Formula, Space group, System, measured, Functional, Remark, Result
YScMg6, P4/mmm, -, -, PET-MAD-S 1.6 (machine-learned potential), -, formation energy per atom -0.05 eV/atom
TlFeF6, R-3, -, -, DFT-r2SCAN, -, magnetic moment 0.62 μB/atom
Sr2ZrNbO6, I4/m, -, -, DFT-r2SCAN, -, theoretical density 5.596 g/cm^3; average nearest-neighbor distance ⟨dNN⟩ 2.153 Å; unit cell dimension a 5.725 Å; lattice parameter c 8.245 Å; Nb-site bond length averaged over the 6 nearest neighbours 2.023 Å
Sr3NbFe2O9, P-3m1, -, -, DFT-r2SCAN, doubtful, formation energy per atom -2.69 eV/atom
ordered Mg0.5Zn0.5Se, I-42d, -, -, DFT-r2SCAN, -, formation energy per atom -1.15 eV/atom
Na2ScTiO4, P2/m, +0.8% biaxial strain in the (001) plane, -, MACE-MPA-0 (machine-learned potential), -, E_strain 1.111 meV per atom; direction-averaged in-plane stress σip (positive for tension) 1.905 GPa
Mg3RuPd2InGa2, Amm2, -, -, DFT-HSE06, -, N(E) within ~0.2 eV of EF 0.274 states/eV per atom
HfPt, Pmma, -, "HfPt (Cmcm): formation enthalpy -226 kJ/mol, or -1.171 eV/atom (experimental value quoted from Gachon et al.)", DFT-HSE06, doubtful: it includes the strain energy of another functional's geometry, formation energy per atom -1.15 eV/atom
UAuSb2, P4/nmm, -, -, DFT-r2SCAN, not the ground state, formation energy per atom -0.44 eV/atom
Ni3Ga2Se2, R-3m, -, -, DFT-PBEsol, -, N(E) within ~0.2 eV of EF 0.484 states/eV per atom
Ca5Au4Mg, P4/mmm, -1.2% uniaxial strain along [001], -, r2SCAN+D3(BJ), -, N(E) within ~0.2 eV of EF 0.645 states/eV per atom
TiTaNiGa5, P4/mmm, -, -, TM, doubtful: it includes the strain energy of another functional's geometry, formation energy per atom -0.28 eV/atom